DFT results

Compound	Symmetry	Theory	Remark	Result	lab value
ScPS4	P-1, #2	r2SCAN+D3(BJ)	-	volume per atom 21.7 Å3/atom	-
BaMnBi2O8	C2/m, #12	DFT-PBEsol	-	calculated band-gap energy 0.00 eV	-
B2 FeAl	-	DFT (LDA)	-	volume per atom 11.2 Å3/atom	volume 12.32 Å³/atom (diffraction)
WRhCoCu	F-43m, #216	DFT-PBEsol	without LO-TO splitting	highest Γ-point phonon frequency 235 cm^-1	-